With DFT (r2SCAN), we obtain for Pd8AuGe2 [C2/m] (-1.5% biaxial strain in the (001) plane) a lattice constant a of 13.96 Å, a lattice constant b of 3.939 Å, a lattice constant c of 6.531 Å, a density of 11.88 g/cm³, a mean distance to the nearest neighbour of 2.511 Å and a shortest distance from Ge to its first shell of neighbours of 2.450 Å.
Calculations on Co2Fe5 [C2/m] (-1.5% [010] uniaxial strain) with DFT (PBEsol) yield a lattice constant a of 8.902 Å, a lattice constant b of 2.757 Å, a lattice constant c of 6.305 Å, a density of 8.612 g/cm³, a mean distance to the nearest neighbour of 2.415 Å and a shortest distance from Fe to its first shell of neighbours of 2.415 Å.
Calculations on Cu2NiCoLa2Si4 [P4mm] ((110)-plane biaxial strain: +3%) with DFT (r2SCAN) yield a lattice constant a of 4.126 Å, a lattice constant c of 9.998 Å, a density of 6.203 g/cm³, a mean distance to the nearest neighbour of 2.541 Å, a shortest distance from Cu to its first shell of neighbours of 2.468 Å and a longest distance from Cu to its first shell of neighbours of 2.499 Å.
Experimentally, C4H4GaI3N2 (P-1) has a = 7.149, b = 9.399, c = 9.517 Å (single crystal, 123 K, single-crystal X-ray diffraction, on the paper's own axes). With r2SCAN+D3(BJ), we obtain for C4H4GaI3N2 [P-1] a lattice constant a of 7.195 Å, a lattice constant b of 9.364 Å, a lattice constant c of 9.439 Å, a density of 3.229 g/cm³, a mean distance to the nearest neighbour of 1.495 Å and a shortest distance from H to its first shell of neighbours of 1.082 Å.